PET-OMat-S (machine-learned potential) run on BiIn2YTe4 (space group P2/m) finished: formation energy = -0.6 eV/atom
DFT (PBEsol) run on TaP (space group Cmcm), biaxially strained by -2% in the (001) plane finished: volume = 14 Å³/atom
rVV10 run on C6HI2N3O6 (space group C2) finished: shear modulus (Hill average) = 8.24 GPa, Young's modulus (Hill average) = 21.38 GPa, Poisson's ratio (Hill average) = 0.298
PET-OMat-S (machine-learned potential) run on Pt7Ti (space group P-6m2) finished: volume = 16 Å³/atom
SevenNet-l3i5 (machine-learned potential) run on SrSbO3 (space group C2/m) finished: formation energy = -2.0 eV/atom
PET-MAD-S 1.6 (machine-learned potential) run on Pt2PN3 (space group P2_1) (remark: without LO-TO splitting) finished: highest zone-center phonon frequency = 886 cm-1
r²SCAN+rVV10 run on PbH2S2 (space group P-3m1) finished: volume = 21 Å³/atom
DFT (r2SCAN) run on V4S2Te3Se3 (space group Pm) (remark: doubtful: it includes the strain energy of another functional's geometry) finished: formation energy = -0.7 eV/atom
PET-OMat-S (machine-learned potential) run on Pd2B (space group I4/mcm) finished: volume = 12 Å³/atom; vs expt.: Pd2B (Pnnm): volume = 12.47 Å³/atom (diffraction)
DFT (r2SCAN) run on CuLuO3 (space group Pbcm), +0.75% shear deformation between [010] and [001] finished: onset of strong absorption (10 per μm) = 1.545 eV, reflectance at 589 nm = 36.65 %, refractive index at 589 nm = 2.712, extinction coefficient at 589 nm = 1.829, refractive index at 193 nm = 1.949, extinction coefficient at 193 nm = 0.454
DFT-LDA run on AlGaCuAu (space group F-43m) finished: formation energy = -0.1 eV/atom
hybrid DFT (HSE06) run on AlIn5As4Sb2 (space group P3m1) finished: calculated band gap = 0.0 eV
r²SCAN+rVV10 run on Sn3Se2Te (space group P-3m1), input structure in space group P3m1 finished: energy relative to the P-3m1 structure = 0.00 meV/atom
DFT (r2SCAN) run on SrCaRh2O6 (space group C2/m) finished: formation energy = -1.9 eV/atom
OFR2 run on GaAu4Ca5 (space group P4/mmm) (remark: doubtful: it includes the strain energy of another functional's geometry) finished: formation energy = -0.7 eV/atom
PET-OMat-S (machine-learned potential) run on LiNi2IO6 (space group R3) finished: elastic constant C44 = 43.71 GPa, Poisson's ratio (Hill average) = 0.264, longitudinal speed of sound in a polycrystal = 5.745 km/s, transverse speed of sound in a polycrystal = 3.253 km/s, elastic Debye temperature = 486.1 K